{"formula": "NZn4", "sg": "Pm-3m, No. 221", "xc": "r²SCAN", "volume [Å³ per atom]": 14}
{"formula": "2H-AsGa", "xc": "HSE", "volume [Å³ per atom]": 23, "lab value": "AsGa (F-43m): volume 22.59 Å³/atom (diffraction)"}
{"formula": "Br4Cl2PtTl2", "sg": "I4/mmm, No. 139", "xc": "r²SCAN", "volume [Å³ per atom]": 29}
{"formula": "LaMn2AlGaC", "sg": "P4mm", "xc": "r²SCAN", "volume [Å³ per atom]": 16}
{"formula": "BeHg3S3Te", "sg": "R3m, No. 160", "case": "-1.6% uniaxial strain along [1-100]", "xc": "MACE-MPA-0 (machine-learned potential)", "volume [Å³ per atom]": 25}
{"formula": "CsLi2RbSe2", "sg": "P4mm, No. 99", "xc": "OFR2", "volume [Å³ per atom]": 27}
{"formula": "PbFCl-type BrCeO", "xc": "PBEsol+U", "volume [Å³ per atom]": 20}
{"formula": "wurtzite-stannite Ag2S4SiZn", "case": "+2% biaxial strain in the (001) plane", "xc": "r²SCAN", "volume [Å³ per atom]": 21}
{"formula": "MgO2Zn", "sg": "P4/nmm, No. 129", "case": "2 + 2 superlattice", "xc": "GGA-PBEsol", "volume [Å³ per atom]": 10}
{"formula": "Al3As3Ga4P4", "sg": "R3m, No. 160", "xc": "r²SCAN", "volume [Å³ per atom]": 21}
{"formula": "cubic AgBiBr6Cs2", "case": "at 4 GPa", "xc": "BLYP", "volume [Å³ per atom]": 35}
{"formula": "As2K2Pt", "sg": "Cmcm, No. 63", "xc": "MACE-MPA-0+D3(BJ) (machine-learned potential)", "remark": "doubtful: it relaxed to a cell whose proportions differ from the given one's by over 8%", "volume [Å³ per atom]": 27}
{"formula": "Cs3Na3P2", "sg": "R-3m, No. 166", "xc": "GGA-PBEsol", "volume [Å³ per atom]": 37}
{"formula": "BiSbSc2Se2", "sg": "P4mm, No. 99", "xc": "GGA-PBEsol", "volume [Å³ per atom]": 24}
{"formula": "C2KPdRb", "sg": "P3m1, No. 156", "xc": "LDA", "volume [Å³ per atom]": 23}
{"formula": "AuNb", "sg": "P4/nmm, No. 129", "xc": "MACE-MPA-0 (machine-learned potential)", "volume [Å³ per atom]": 18}
{"formula": "CoMo2Ti3", "sg": "P4/mmm, No. 123", "xc": "mBEEF", "volume [Å³ per atom]": 15}
{"formula": "RhSbZr", "sg": "F-43m, No. 216", "case": "+0.5% biaxial strain in the (110) plane", "xc": "GGA-PBEsol", "volume [Å³ per atom]": 20}
{"formula": "C4NbSi2Ta", "sg": "P3m1, No. 156", "case": "-1.5% biaxial strain in the (10-10) plane", "xc": "HSE", "volume [Å³ per atom]": 12}
{"formula": "SeTa2", "sg": "P4/nmm, No. 129", "xc": "HSE06+D3(BJ)", "volume [Å³ per atom]": 17, "lab value": "volume 18.67 Å³/atom (diffraction)"}
{"formula": "orthorhombic PtSi", "xc": "LDA", "volume [Å³ per atom]": 15, "lab value": "volume 14.95 Å³/atom (diffraction)"}
{"formula": "As3Nb3PSb2Ta3", "sg": "C2, No. 5", "xc": "r²SCAN", "volume [Å³ per atom]": 18}
{"formula": "Fr2AsOCl4F", "sg": "I4mm", "xc": "PET-MAD-S 1.6 (machine-learned potential)", "volume [Å³ per atom]": 28}
{"formula": "Cs2Li2SeTe", "sg": "P4mm, No. 99", "xc": "r²SCAN", "volume [Å³ per atom]": 32}